Calculated properties

Within PET-OMat-S+D3(BJ) (machine-learned potential), In2Al2N3P in Cm (+0.5% uniaxial strain along [001]) is found to have a total energy per atom referenced to zero strain of 0.163 meV/atom and a uniaxial stress σ (positive in tension) of 0.727 GPa. Within HSEsol, hexagonal Hf$_2$GaC in P6$_3$/mmc is found to have a density of electronic states g(E) within roughly 0.2 eV on either side of the Fermi level of 0.214 states/eV per atom. Within r²SCAN+rVV10, rhombohedral ordered W$_{0.5}$Mo$_{0.5}$Se$_2$ in R3m (in the WMoS$_4$ lattice) (remark: without LO-TO splitting) is found to have a highest-frequency Γ mode without LO–TO splitting of 372 1/cm. Within HSE, rhombohedral HfCuPd$_3$Zn in R3m (in the HfMn$_3$CuZn lattice) is found to have a density of electronic states g(E) within roughly 0.2 eV on either side of the Fermi level of 0.388 states/eV per atom. Within DD-RSH-CAM, cubic LiZrPdIn in F$\bar{4}$3m is found to have a calculated energy gap of 0.63 eV. Within r²SCAN, rhombohedral YSc$_2$N in R$\bar{3}$m is found to have a formation energy from the elements of -0.98 eV atom⁻¹. monoclinic SbTe$_2$ in C2/m was studied in LAK (remark: doubtful: it includes the strain energy of another functional's geometry), where its formation energy from the elements equals 0.03 eV atom⁻¹. Within GGA-PBEsol, orthorhombic SrPbSn$_2$O$_6$ in Imm2 is found to have a directional harmonic mean hole mass ⟨1/m$_h$*⟩⁻¹ of 1.645 m₀, an arithmetic mean of the Voigt and Reuss shear moduli of 66.66 GPa, an E$_{VRH}$ of 174.6 GPa, a ν$_H$ of 0.309 and a longitudinal sound speed in the polycrystalline material of 5.563 km/s. Cs3RbTe2 in P-4m2 (on the lattice of Cs3RbSe2) was studied in r²SCAN, where its calculated energy gap equals 2.34 eV. Within r²SCAN, tetragonal Cs$_2$CdH$_4$ in I4/mmm is found to have a conduction-band effective mass of 0.37 m₀. Within rev-vdW-DF2, Sb2S2Se in R-3m (at 1 GPa) is found to have an atomic volume of 24.6 Å³/atom. Within GGA-PBEsol, Na2HgSiSeTe3 in Cm is found to have a compression modulus of 23 GPa. rhombohedral V$_4$Mo in R$\bar{3}$m (16 GPa) was studied in r²SCAN, where its wavenumber of the lowest-lying optical phonon at the Brillouin zone centre (negative if imaginary) equals 225.0 1/cm. tetragonal barium triselenide (BaSe$_3$) in P$\bar{4}$2$_1$m (in the BaTe$_3$ lattice) was studied in HSE, where its calculated energy gap equals 1.80 eV. In experiments on unstrained BaSe3 (P-421m), the band gap is 1.6 eV (powder, optical absorption edge). monoclinic Ca$_2$N$_2$Cl in C2/c was studied in HSE, where its wavenumber of the lowest-lying optical phonon at the Brillouin zone centre (negative if imaginary) equals 109.7 1/cm. Within r²SCAN+D3(BJ), orthorhombic AgHSe in Aem2 ((100) biaxial strain, ε$_∥$ = +3%, ε$_⊥$ = 0) is found to have a ⟨d$_{NN}$⟩ of 1.818 Å, a shortest H nearest-neighbour distance of 1.471 Å and a longest center-to-vertex distance in the H coordination polyhedron of 1.471 Å. Within GGA-PBEsol, ZnCdTe2 in P-4m2 (4 + 4 superlattice) is found to have an atomic volume of 30.9 Å³/atom. Within r²SCAN, tetragonal LiAgGa$_2$Te$_4$ in I$\bar{4}$ is found to have a unit-cell parameter a of 6.363 Å, a unit cell dimension c of 11.98 Å, a ρ of 5.234 g/cm³ and a ⟨d$_{NN}$⟩ of 2.670 Å. Within r²SCAN, tetragonal Ti$_2$PdAl$_8$ in P4/mmm is found to have an electrical resistivity at 300 K of 32.2 uOhm cm. Within HSE06+D3(BJ), rhombohedral Bi$_3$SbSe$_2$Te$_4$ in R3m (-1.5% uniaxial strain parallel to [1$\bar{1}$00]) is found to have a calculated energy gap of 0.64 eV. dolomite CaMgC$_2$O$_6$ (+1.5% uniaxial strain parallel to [0001]) was studied in DD-RSH-CAM, where its calculated E$_g$^dir equals 10.68 eV. Within MACE-MPA-0 (machine-learned potential), tetragonal Sc$_3$ZnAl$_2$ in P4/mmm (ε$_{biax}$ = +1.5% in the (110) plane) is found to have a total energy per atom referenced to zero strain of 4.615 meV/atom and a direction-averaged in-plane stress σ$_{ip}$ (positive for tension) of 2.471 GPa. orthorhombic TaPt in Cmcm (ε$_{biax}$ = +1.5% in the (010) plane) was studied in PET-OMAD-S (machine-learned potential), where its wavenumber of the lowest-lying optical phonon at the Brillouin zone centre (negative if imaginary) equals 78.44 1/cm. Within PET-OMat-S (machine-learned potential), orthorhombic Ca$_2$FeCo$_3$Si$_4$ in C222 is found to have a shear sound speed (polycrystalline) of 4.014 km/s and a θ$_D$ from the mean sound velocity of 534.4 K. Within r²SCAN, monoclinic Y$_4$Zr$_3$TaAs$_4$ in C2/m is found to have a ρ of 7.079 g/cm³, a ⟨d$_{NN}$⟩ of 2.886 Å, a unit-cell parameter a of 5.737 Å, a b-axis lattice constant of 15.82 Å, a unit cell dimension c of 5.740 Å and a conventional unit-cell parameter β of 91.38 degrees. orthorhombic CSe in Pnma (0.5 GPa) was studied in rVV10, where its wavenumber of the lowest-lying optical phonon at the Brillouin zone centre (negative if imaginary) equals -63.47 1/cm. wolframite-type magnesium wolframate (+2.25% shear deformation between [100] and [010]) was studied in GGA-PBEsol (remark: without LO-TO splitting), where its highest-frequency Γ mode without LO–TO splitting equals 903 1/cm. When unstrained MgWO4 (wolframite, P2/c) is measured, the highest zone-centre phonon is 916.8 cm⁻¹ (298 K, highest Raman-active mode, Ag; infrared modes not listed, Raman spectroscopy). orthorhombic MnFeB$_2$ in Amm2 was studied in HSE, where its formation energy from the elements equals -0.16 eV atom⁻¹. GaAl2As3 in C222 was studied in GGA-PBEsol (remark: doubtful), where its static relative permittivity equals 12.8. orthorhombic NbTaW$_2$Si$_2$ in Fmm2 was studied in r²SCAN+SOC, where its formation energy from the elements equals -0.37 eV atom⁻¹. Within vdW-DF-cx, trigonal SrLaAg$_2$Ge$_2$ in P$\bar{3}$m1 (remark: doubtful: it relaxed to a cell whose proportions differ from the given one's by over 8%) is found to have a wavenumber of the lowest-lying optical phonon at the Brillouin zone centre (negative if imaginary) of 47.43 1/cm. Within PET-OMat-S (machine-learned potential), CsMg2Cd2As3 in P4mm is found to have a compression modulus of 26 GPa.